First-principles data

orthorhombic Ba₂SmInTe₅ (Cmc2₁); AM05; cell volume per atom: 36 A^3/atom [lab value: volume = 35.76 Å³/atom (153 K, diffraction)]